| crystal | symmetry | system | functional | remark | average volume per atom [A^3/atom] | experimental value |
|---|---|---|---|---|---|---|
| tetragonal Ni2C | I4/mcm | - | MACE-MPA-0 (machine-learned potential) | - | 8.8 | - |
| B1 CaTe | - | at 4 GPa | r²SCAN+D3(BJ) | - | 29.4 | CaTe (Fm-3m) at ambient pressure: volume 31.93 Å³/atom (diffraction) |
| zinc-blende InP | F-43m | - | CHGNet 0.3.0 (machine-learned potential) | - | 26.4 | volume 25.27 Å³/atom (diffraction) |
| GaN | - | - | r²SCAN+rVV10 | - | 11.4 | volume 11.52 Å³/atom (diffraction) |
| tetragonal Pt2Si | - | at 6 GPa | SevenNet-l3i5 (machine-learned potential) | doubtful: this method may have relaxed the cell to another structure than the given one | 15.4 | Pt2Si (I4/mmm) at ambient pressure: volume 15.49 Å³/atom (diffraction) |
| rock-salt KCl | Fm-3m | at 2 GPa | LDA | - | 26.3 | KCl (Fm-3m) at ambient pressure: volume 31.15 Å³/atom (diffraction) |
| cubic K | Im-3m | +2% [110] uniaxial strain | PBEsol | - | 70.9 | unstrained K (Im-3m): volume 75.62 Å³/atom (diffraction) |
| tetragonal Zn2MgO3 | I-4m2 | - | LDA | - | 11.6 | - |
| rock-salt MgSe | Fm-3m | - | LDA+SOC | - | 19.7 | - |
| zinc-blende BN | - | biaxial ε_∥ = -1%, (111) plane | PBEsol | - | 5.8 | unstrained BN (F-43m): volume 5.91 Å³/atom (diffraction) |
| L12 Al3Sc | - | biaxial ε_∥ = -3%, (110) plane | LDA | - | 15.7 | - |
| rhombohedral TlYS2 | R-3m | - | PBEsol | - | 25.0 | - |
| orthorhombic Si2GeSn | Fmm2 | - | PBE | - | 26.3 | - |
| AlAs | - | biaxial ε_∥ = -2.25%, (001) plane | LDA | - | 21.8 | unstrained AlAs (F-43m): volume 22.67 Å³/atom (diffraction) |
| m-NbLaO4 | - | - | PBEsol | - | 13.5 | volume 13.95 Å³/atom (diffraction) |
| tetragonal Ru2YSi2 | I4/mmm | - | LDA | - | 15.9 | - |
| alpha-Sn | - | biaxial ε_∥ = -1.2%, (111) plane | PBE | - | 35.9 | unstrained Sn (Fd-3m): volume 34.19 Å³/atom (diffraction) |
| tetragonal Ru2GeSi | P4/mmm | - | r2SCAN | - | 13.0 | - |
| α-Ti | P63/mmc | biaxial ε_∥ = -1.2%, (0001) plane | PBEsol | - | 16.5 | unstrained Ti (P63/mmc): volume 17.66 Å³/atom (diffraction) |
| HfVB2 | P4/mmm | - | PBE | - | 12.1 | - |
| rhombohedral TaZr2B6 | R-3m | - | PBE | - | 9.9 | - |
| NaAg2 | Fd-3m | +0.5% biaxial strain in the (001) plane | PBEsol | - | 20.3 | unstrained NaAg2 (Fd-3m): volume 20.72 Å³/atom (diffraction) |
| α-GeTe | - | - | PBEsol | - | 26.2 | GeTe (Fm-3m): volume 27.16 Å³/atom (diffraction) |
| diamond cubic Si | Fd-3m | at 4.5 GPa | spline MEAM (force field) | - | 19.0 | Si (Fd-3m) at ambient pressure: volume 20.02 Å³/atom (298 K, diffraction) |